Computed values

Formula	Space group	Case	measured	Method	Result
KHF2	I4/mcm	-1.2% biaxial strain in the (110) plane	-	HSE06@PBE	calculated energy band gap 9.87 eV
B3 ZnO	-	-1% biaxial strain in the (111) plane	unstrained ZnO (P63mc): volume = 11.90 Å³/atom (298 K, diffraction)	PET-MAD-S 1.6 (machine-learned potential)	mean atomic volume 11.7 A^3/atom